Computed values

Experiment gives TlBiS2 (R-3m) a volume of 26.59 Å³/atom (295 K, diffraction). Within MACE-MPA-0 (machine-learned potential), thallium bismuth sulfide (TlBiS2) in R-3m is found to have a volume of 28.1 Å³/atom.
Within PBEsol, Ta3NbCo8 in R3m (in the ferromagnetic phase) is found to have a volume of 12.2 Å³/atom.
Zr2TiGeO8 in Cm (-3.6% biaxial strain parallel to (010)) was studied in PBEsol, where its volume equals 12.4 Å³/atom.
NiPd in R-3m (at 3 GPa) was studied in MACE-MPA-0 (machine-learned potential), where its volume equals 13.2 Å³/atom.